When cubic Ba$_{2}$AsTaO$_{6}$ in Fm$\bar{3}$m is calculated with DD-RSH-CAM, the calculated band gap is 3.92 eV.

We ran hybrid DFT (HSE06) on tetragonal LaPtGe$_{2}$As in I4mm and found that its calculated band gap is 0.00 eV.

When monoclinic Au$_{3}$Ga$_{3}$SSe$_{5}$ in Cm is calculated with HSE06+D3(BJ), the calculated band gap is 0.00 eV.

When trigonal Ga$_{6}$As$_{5}$Sb in P3m1 is calculated with hybrid DFT (HSE06), the calculated band gap is 0.42 eV.

We ran BLYP+SOC on trigonal SrMgAg$_{2}$Si$_{2}$ in P$\bar{3}$m1 and found that its calculated band gap is 0.00 eV.

When orthorhombic NiCuIn in Amm2 is calculated with DFT-PBEsol, the calculated band gap is 0.00 eV.

When CdHgZn3Te5 in R3m is calculated with hybrid DFT (HSE06), the calculated band gap is 1.21 eV.

When tetragonal BaRu$_{2}$GeAs in I4mm is calculated with HISS, the calculated band gap is 0.00 eV.

We ran hybrid DFT (HSE06) on tetragonal Li$_{2}$TlGaTe$_{4}$ in I$\bar{4}$ (+2% uniaxial deformation along [001]) and found that its calculated band gap is 1.67 eV.

When monoclinic Ta$_{9}$Sn$_{2}$Pb in C2/m is calculated with vdW-DF-C09, the calculated band gap is 0.00 eV.

When orthorhombic ordered Mg$_{0.5}$Cd$_{0.25}$Zn$_{0.25}$O in Pmmm is calculated with DFT (LDA), the calculated band gap is 0.82 eV.

We ran TASK on tetragonal LiZnPO$_{4}$ in I$\bar{4}$ and found that its calculated band gap is 6.58 eV.

We ran DFT-PBEsol on BeHgZn3S3Te2 in Cm and found that its calculated band gap is 0.43 eV.

We ran hybrid DFT (HSE06) on Ru3Ir in Pmm2 and found that its calculated band gap is 0.00 eV.

We ran hybrid DFT (HSE06) on α-SnS in Pnma (-0.75% uniaxial strain along [010]) and found that its calculated band gap is 1.30 eV. Measurements on unstrained SnS (orthorhombic layered, Pnma) find a band gap of 1.15 eV (80 K, optical absorption).

When monoclinic Ti$_{2}$Mo in C2/m is calculated with DFT (r2SCAN), the calculated band gap is 0.00 eV.

We ran PBEsol+D3(BJ) on monoclinic SbSBr in C2/m (at 4 GPa) and found that its calculated band gap is 0.85 eV. When SbSBr (Pnma) at ambient pressure is measured, the optical gap is 2.22 eV (optical absorption).

When rhombohedral ordered Zr$_{0.75}$Ti$_{0.25}$S$_{2}$ in R$\bar{3}$m (at 4 GPa) is calculated with r²SCANh, the calculated band gap is 0.78 eV.

When hexagonal delafossite YCuO$_{2}$ is calculated with r²SCAN+rVV10, the calculated band gap is 2.93 eV. Measurements on YCuO2 (phase not stated) find an optical gap of 3.5 eV.

We ran BLYP on CaCuNiP2 in I-4m2 and found that its calculated band gap is 0.00 eV.

When tetragonal BaAl$_{2}$S$_{4}$ in I422 is calculated with r²SCANh, the calculated band gap is 4.84 eV. Experimentally, BaAl2S4 (cubic, Pa-3) has a band gap of 4.1 eV.

We ran HSE06+D3(BJ) on trigonal TaPt$_{2}$SSe$_{5}$ in P3m1 (at 2 GPa) and found that its calculated band gap is 0.00 eV.

We ran hybrid DFT (HSE06) on monoclinic Ge$_{2}$Si$_{3}$C$_{3}$ in Pm and found that its calculated band gap is 0.00 eV.

When NbVCl6 in I4/mmm is calculated with hybrid DFT (HSE06) (remark: not the ground state; doubtful), the calculated band gap is 1.32 eV.